First-principles data

ordered CuCl0.5Br0.5 [P3m1] was studied in optB88-vdW, where its calculated min. direct gap equals 0.306 eV.
Within HSE06@PBE, LiH [Fm-3m] (biaxial ε∥ = +1%, (001) plane) is found to have a calculated min. direct gap of 3.959 eV.
Within LAK, rhombohedral BiFeO3 is found to have a calculated min. direct gap of 2.232 eV.
Experimentally, LaScO3 (Pnma) has a band gap of 6.0 eV (onset of optical conductivity). cubic perovskite LaScO3 [Pm-3m] was studied in GW (G0W0@PBEsol), where its calculated min. direct gap equals 3.959 eV.
Within vdW-DF2, ordered Sn0.75Ge0.25O [Cm] is found to have a calculated min. direct gap of 1.867 eV.
Within BLYP, ZrSi3O8 [P3m1] is found to have a calculated min. direct gap of 4.556 eV.
Hf3SSe5 [R3] (biaxial ε∥ = +1%, (0001) plane) was studied in HSE06@PBE, where its calculated min. direct gap equals 2.158 eV.
BaSrHf2O6 [P4/mmm] (biaxial ε∥ = +0.75%, (001) plane) was studied in PBEsol, where its calculated min. direct gap equals 3.792 eV.
Within GLLB-SC, ordered Mg0.5Zn0.5F2 [Cmmm] is found to have a calculated min. direct gap of 8.773 eV.
Within HSEsol, NaOH [R3m] (shear strain of +0.75% between the [0001] and [11-20] directions) is found to have a calculated min. direct gap of 5.164 eV.
GaAlB2N4 [Pmm2] was studied in rev-vdW-DF2, where its calculated min. direct gap equals 2.778 eV.
Cd2SeTe [R3m] was studied in PBEsol, where its calculated min. direct gap equals 0.147 eV.
CdSn5S6 [Pm] (+1.5% biaxial strain in (010), no Poisson relaxation) was studied in HSEsol, where its calculated min. direct gap equals 1.299 eV.
Within HSE06@PBE, BaCaYBiO6 [F-43m] (with the lattice vectors of BaCaYSbO6) is found to have a calculated min. direct gap of 4.420 eV.
Within optB88-vdW, AsTaF8 [Cmmm] (external pressure of 1.5 GPa) is found to have a calculated min. direct gap of 2.799 eV.
SnC [P6_3mc] was studied in MS2, where its calculated min. direct gap equals 0.834 eV.
Within HSE06@PBE, InGaBP3 [Cm] is found to have a calculated min. direct gap of 0.936 eV.
In experiments on unstrained BeO (P63mc), the band gap is 10.6 eV. α-BeO (biaxial ε∥ = +2.4%, (0001) plane) was studied in HSE06, where its calculated min. direct gap equals 8.824 eV.
Within r2SCAN, PbCdS2 [Pmn2_1] (with the lattice vectors of PbCdSe2) is found to have a calculated min. direct gap of 1.763 eV.
In the lab, MgZn2O3 (alloy, P63mc) shows a band gap of 3.99 eV (film, optical transmission). MgZn2O3 [P63mc] was studied in PBE, where its calculated min. direct gap equals 1.323 eV.
Within HSE03, ordered Sn0.375Si0.625 [P-43m] (with the lattice vectors of Sn3Ge5) is found to have a calculated min. direct gap of 0.880 eV.
Within r2SCAN, ordered Ga0.5Al0.5N [P3m1] (biaxial ε∥ = -3%, (0001) plane) is found to have a calculated min. direct gap of 3.081 eV.
WTe2 [R3m] was studied in PBE, where its calculated min. direct gap equals 1.112 eV.
Mg2GeSiO6 [R3] (+1% biaxial strain in (0001), no Poisson relaxation) was studied in PBEsol, where its calculated min. direct gap equals 4.435 eV.